Calculations on tetragonal MgZnO2 (magnesium zinc oxide) (P-4m2) (+1% biaxial strain in the (001) plane, other dimensions held) with DFT (PBE) yield a strain energy per atom of 1.792 meV atom⁻¹ and a mean in-plane stress σ∥ (positive = tensile) of 2.522 GPa.

Experimentally, CoGa (Pm-3m) has a volume of 11.98 Å³/atom (diffraction). Calculations on B2 CoGa (Pm-3m) with DFT (PBEsol) yield a mean atomic volume of 11.4 Å^3/atom.

Calculations on cubic intermetallic Cr6GaPb (Pm-3) with DFT (PBEsol) yield a formation energy from the elements of 0.27 eV/atom.

In the lab, CdCr2S4 (spinel, Fd-3m) shows an optical gap of 1.6 eV (298 K). With hybrid DFT (HSE06), we obtain for spinel CdCr2S4 (spins alternating (001) planes) a calculated bandgap of 2.29 eV.

With SevenNet-0 (machine-learned potential), we obtain for orthorhombic Pt3NiSi4 (platinum nickel silicide) (Cmc2_1) (remark: without LO-TO splitting) a highest phonon wavenumber at q = 0 (without LO–TO splitting) of 354 1/cm.

With MEAM (force field), we obtain for hexagonal AlN (aluminum nitride) (P6_3/mmc) (+1.5% uniaxial strain along [11-20]) a strain energy per atom of 2.581 meV atom⁻¹ and an axial stress under uniaxial loading (tensile positive) of 6.028 GPa.

With MACE-MPA-0+D3(BJ) (machine-learned potential), we obtain for MgCd2ZnTe4 (Cm) a bulk modulus K of 42 GPa.

Calculations on orthorhombic BaZnOS (Cmcm) with DFT (r2SCAN) yield a static relative permittivity of 15.1.

With DFT (PBEsol), we obtain for orthorhombic intermetallic Cu2AuAg (Pmm2) (+0.5% biaxial strain in the (001) plane) a cell parameter a of 2.764 Å, a b lattice parameter of 4.353 Å, a lattice parameter c of 4.795 Å, a crystallographic density Dx of 12.43 g/cm^3, an average nearest-neighbour interatomic distance of 2.696 Å and a min. Ag–1NN distance of 2.705 Å.

Calculations on orthorhombic intermetallic VW3 (Cmmm) (+2.4% biaxial strain in the (010) plane, other dimensions held) with DFT (r2SCAN) (remark: doubtful) yield a strain energy per atom of 33.42 meV atom⁻¹.

With DFT (PBEsol), we obtain for monoclinic CrPt2CoO4 (chromium platinum cobalt oxide) (C2/m) (remark: doubtful) a formation energy from the elements of -1.15 eV/atom.

With PET-OMAD-S (machine-learned potential), we obtain for tetragonal Sn3GeSe4 (P4/mmm) a formation energy from the elements of -0.38 eV/atom.

Calculations on monoclinic AlB3N4 (Pm) (+1% uniaxial strain along [100]) with GFN1-xTB (tight binding) yield a strain energy per atom of 0.911 meV atom⁻¹ and an axial stress under uniaxial loading (tensile positive) of 3.644 GPa.

Calculations on orthorhombic intermetallic NbMo (Cmmm) (+3.6% shear strain between [010] and [001]) with DFT (PBEsol) yield an average DOS within approximately ±0.2 eV of the Fermi level of 0.609 states/eV per atom, a mean carrier speed at the Fermi energy of 7.723 10⁵ m/s, a strain energy per atom of 8.382 meV atom⁻¹ and a σ_shear of 4.524 GPa.

Calculations on monoclinic Hg6S2SeTe3 (Cm) with Stillinger-Weber (force field) yield a lowest zone-center optical phonon frequency (negative if imaginary) of 38.99 1/cm.

With DFT (PBE), we obtain for tetragonal PbGeSi4N8 (I-4) (remark: doubtful) a formation energy from the elements of -0.35 eV/atom.